Computed values

According to GFN1-xTB (tight binding), WMoS3Se (Cm) (+0.75% biaxial strain in the (100) plane) (remark: doubtful: it relaxed to a cell whose proportions differ from the given one's by over 8%) has an atomic volume of 18 Å3/atom. As measured, Y2O3 (Ia-3) has a volume of 14.89 Å³/atom (diffraction). At the PBEsol level, Y2O3 (R-3c) shows an atomic volume of 14 Å3/atom.